Calculated properties

HSE06@PBE predicts that a (0 1 0)-oriented surface of GaAlSe3 in Cm (5.7 Å thick film) has a computed smallest direct gap of 1.838 eV.

DFT (PBEsol) gives a sheet of PtSSe a lattice constant a of 3.614 Å and a height between the outermost atoms of 2.525 Å.

PBE+D3(BJ) predicts that a sheet of antimony(III) bromide (SbBr3) in R-3 (3L) has a computed smallest direct gap of 2.365 eV.

DFT (PBEsol) gives a (110) film of CuAl (about 10 Å thick) a density of states within about 0.2 eV of the Fermi level of 0.328 states/eV per atom.

rev-vdW-DF2 gives a Mg atom occupying a Sb lattice site (3-fold site) in diantimony trisulfide (Sb2S3) in C2/m (1 of 12 replaced) a substitution energy of -1.50 eV.

DFT (PBEsol) gives TiAg3 in Pm-3m a density of states within about 0.2 eV of the Fermi level of 1.379 states/eV per atom, a spin polarisation near the Fermi level of 53.40 % and a largest spin moment on one atom of 1.288 μB.

DFT (PBEsol) predicts that neutral interstitial In in Cu2InGaO4 in P-3m1 (32-site supercell, all Δμ = 0 relative to the elemental phases) has a defect formation energy of 3.09 eV.

DFT (PBE) gives SnSi5Ge5C in Pm a density of states within about 0.4 eV of the Fermi level of 0.117 states/eV per atom.

DFT (LDA) gives SnGe2O6 in C2/c (remark: doubtful: it includes the strain energy of another functional's geometry) an energy of formation of -1.88 eV/atom.

MACE-MPA-0 (machine-learned potential) gives a neutral Se-on-Hf antisite in HfMoSe3Te in P3m1 (24-site supercell, all Δμ = 0 relative to the elemental phases) (remark: doubtful: it includes the strain energy of another functional's geometry) a defect formation energy of 3.37 eV.

DFT (PBEsol) predicts that In2ScGaAl4O12 in P1 has a mean distance from Sc to its 6 nearest neighbours of 2.121 Å.

Experimentally, the (110) surface of GaP (F-43m) has an ionisation energy of 6.01 eV ((110) face). WC predicts that a (1 1 0)-oriented surface of gallium monophosphide (GaP) (11.7 Å thick film) has an ionization energy of 5.32 eV.

DFT (r2SCAN) gives a C atom occupying a N lattice site (3-fold site) in Sr6GaN5 in P63/mcm (1 of 10 replaced) a net spin moment of the cell of 1 μB and a largest spin moment on one atom of 0.419 μB.

PBE+D3(BJ) predicts that a sheet of Hf2VS6 in C2/m (1 layer) has a net moment of 0.11 μB/atom.

DFT (PBEsol) predicts that a (11-20)-oriented surface of GeSiCSn in R3m (9.3 Å thick film) has a computed band gap of 0.00 eV.

DFT (PBEsol) gives a (0001)-oriented surface of ZnGaAl in R-3m (20.6 Å thick film) a work function of 4.25 eV.